Compound  Space group  Case  Functional  Result  expt.
cubic beryllium carbonate  P213, #198  -  DFT-r2SCAN  calculated smallest direct gap 6.76 eV  -
wurtzite BeO  P63mc  -  DFT-HSE06  calculated smallest direct gap 9.64 eV; mass per unit volume 3.05 g/cm³  band gap = 10.6 eV (wurtzite), density = 3 g/cm³ (fiber)
monoclinic Zn2B2O5  C2, #5  no spin  DFT-r2SCAN  calculated smallest direct gap 4.18 eV  -
tetragonal lead oxalate  P42/mnm, #136  -  DFT-HSE06  calculated smallest direct gap 3.66 eV  -
monoclinic Lu4In2O9  C2/m, #12  -  DFT-HSE06  calculated smallest direct gap 4.32 eV; mass per unit volume 9.13 g/cm³  -
tetragonal CuGaI4  I-4, #82  -  DFT-HSE06  calculated smallest direct gap 2.97 eV  -
orthorhombic CuHgSI  Pna21, #33  -  r2SCAN+rVV10  calculated smallest direct gap 0.94 eV  -
InSbSe3  Pnma  -  r2SCAN+rVV10  calculated smallest direct gap 1.45 eV  band gap = 0.92 eV (optical measurement)
orthorhombic Sr2FeAlO5  Ima2, #46  -  r2SCAN+U  calculated smallest direct gap 2.30 eV  -
triclinic KNaS2O7  P1, #1  -  DFT-HSE06  calculated smallest direct gap 7.28 eV  -
orthorhombic CsLiTiS3  Cmcm, #63  -  DFT-HSE06  calculated smallest direct gap 2.16 eV  -
cubic ordered Cs0.5Rb0.5InF3  F-43m, #216  -  DFT-HSE06  calculated smallest direct gap 4.13 eV  -
vacancy-ordered double perovskite Rb2HfBr6  -  -  DFT-HSE06  calculated smallest direct gap 4.27 eV  -
tetragonal LiBe3O2F3  I-4m2, #119  -  DFT-HSE06  calculated smallest direct gap 8.79 eV  -
matlockite-type barium fluorochloride  P4/nmm, #129  -  r2SCAN0  calculated smallest direct gap 7.88 eV; mass per unit volume 4.57 g/cm³; energy relative to the most stable decomposition products -54 meV/atom  density = 4.51 g/cm³ (tetragonal, 291 K)
scheelite-type zirconium germanate  -  -  DFT-HSE06  calculated smallest direct gap 5.98 eV; mass per unit volume 6.07 g/cm³; energy relative to the most stable decomposition products -15 meV/atom  -